Computed values

crystal, space group, system, observed, method, remark, result
ScReC₂, "P6₃/mmc, no. 194", -, -, GGA-PBE, -, density of states within about 0.2 eV of the Fermi level 0.053 states/eV per atom
Sr₄Ga₂PN, "Amm2, no. 38", -, -, GGA-PBE, -, volume 29 Å³/atom
MnZn5O6, P3m1, +1.5% uniaxial strain along [11-20], -, GGA-PBE, -, lattice constant a 3.303 Å; lattice constant c 15.93 Å; density 5.218 g/cm³; mean distance to the nearest neighbour 2.013 Å; shortest distance from Mn to its first shell of neighbours 2.035 Å; longest distance from Mn to its first shell of neighbours 2.047 Å
V₆BiSb, "P-6m2, no. 187", -, -, DFT-LDA, doubtful: it includes the strain energy of another functional's geometry, formation energy 0.0 eV/atom
In₃GaN₄, "R3m, no. 160", -, -, GGA-PBEsol, -, formation energy -0.1 eV/atom
CsLi₃S₂, "P-3m1, no. 164", (0001) in-plane biaxial strain of -1%, -, r²SCAN, -, lattice constant a 5.880 Å; density 1.883 g/cm³; mean distance to the nearest neighbour 2.490 Å; shortest distance from S to its first shell of neighbours 2.222 Å; longest distance from S to its first shell of neighbours 2.222 Å
Rb2PtC2, P-3m1, -, -, SevenNet-0 (machine-learned potential), -, elastic constant C44 4.53 GPa; Poisson's ratio (Hill average) 0.315
CrNbN₂, "Imma, no. 74", -, -, GGA-PBEsol, -, formation energy -0.8 eV/atom
BaSr₂O₃, "P-3m1, no. 164", "ε_[0001] = -3%, uniaxial", -, r²SCAN, -, "energy relative to the unstrained cell 6.394 meV/atom; uniaxial stress, positive in tension -3.447 GPa"
LiAuRe2O8, I-4, -, -, GGA-PBE, doubtful, hole mass (harmonic mean over directions) 2.073 m_e
La₂MnCoSi₂, "P-4m2, no. 115", -, -, GGA-PBEsol, -, volume 19 Å³/atom
C15 HfV₂, "Fd-3m, no. 227", -, -, AM05, -, density of states within about 0.2 eV of the Fermi level 2.138 states/eV per atom
HfMoCo₂Si₂, "Pmc2₁, no. 26", (001) in-plane biaxial strain of +1.5%, -, PET-MAD-S 1.6 (machine-learned potential), -, "energy relative to the unstrained cell 6.533 meV/atom; mean in-plane stress, positive in tension 5.203 GPa"
La2Co3, Cmce, "+3% uniaxial strain along [100], other dimensions held", "unstrained La2Co3 (Cmce): ordered moment 0.35 μB (powder, for Co, neutron diffraction)", GGA-PBE, -, "density of states within about 0.2 eV of the Fermi level 1.062 states/eV per atom; spin polarisation near the Fermi level -29.06 %; largest spin moment on one atom 0.911 μB; energy relative to the unstrained cell 6.387 meV/atom; uniaxial stress, positive in tension 3.393 GPa"
AuCuSn₂, "Pnnm, no. 58", "ε_[001] = +1%, uniaxial", -, GGA-PBE, -, "density of states within about 0.2 eV of the Fermi level 0.335 states/eV per atom; energy relative to the unstrained cell 0.330 meV/atom; uniaxial stress, positive in tension 0.620 GPa"
SiTe₂, "P-3m1, no. 164", -, -, DFT-LDA, -, density of states at the Fermi level 0.501 states/eV per atom; mean Fermi velocity 5.640 10⁵ m/s
Mo3SnTe8, -, sheet, -, vdW-DF-C09, -, formation energy 0.0 eV/atom
RbPbI₃, "Cmcm, no. 63", -, -, GGA-PBEsol, -, electron effective mass 0.40 m_e
TeMoO₆, "P4/mmm, no. 123", -, -, PET-OMat-S (machine-learned potential), without LO-TO splitting, highest zone-center phonon 891 cm-1
WMo, "R-3m, no. 166", -, -, GGA-PBE, -, formation energy 0.4 eV/atom
Nb₂SSe₂Te, "P3m1, no. 156", "P3m1-type order, 31% pairs of dissimilar atoms", -, rev-vdW-DF2, -, theoretical band gap 0.0 eV
HfO2, Pca21, -, "HfO2 (monoclinic, P21/c): formation enthalpy -1113 kJ/mol (298 K)", GGA-PBEsol, -, formation energy -3.6 eV/atom
Co₃PtSi₈, "Cmmm, no. 65", under 4 GPa, -, PW91, -, density of states within about 0.4 eV of the Fermi level 0.283 states/eV per atom
wurtzite MgTe, P63mc, -, -, GGA-PBE, -, electron effective mass 0.17 m_e
Al₃GaSb₄, "P-43m, no. 215", -, -, PBE+D3(BJ), -, theoretical smallest direct gap 0.731 eV
WNbCo4, F-43m, -, -, MACE-MPA-0 (machine-learned potential), -, lowest optical phonon at the zone centre (negative if imaginary) 55.57 cm⁻¹
Mn₂PtPd₅, "P4/mmm, no. 123", constrained to the Mn₂PtNi₅ lattice, -, DFT-LDA, -, density of states within about 0.2 eV of the Fermi level 0.946 states/eV per atom; spin polarisation near the Fermi level 41.62 %; largest spin moment on one atom 3.187 μB
Ga₄P₂AsSb, "Cm, no. 8", -, -, GGA-PBE, -, bulk modulus 62 GPa
MnFeTe₂, "P-3m1, no. 164", (0001) in-plane biaxial strain of -0.5%, -, GGA-PBE, -, magnetic moment 1.2 μB/atom
Ga2SSe2, P3m1, at 3 GPa, -, PBE+D3, -, volume 20 Å³/atom
LiF, -, (001) in-plane biaxial strain of -0.5%, "unstrained LiF (Fm-3m): band gap 13.6 eV (direct, at zone centre)", GW (G₀W₀@PBE), -, theoretical band gap 13.3 eV
W2SSe3, -, "sheet, -0.5% biaxial strain in its plane", -, GGA-PBE, -, work function 5.1 eV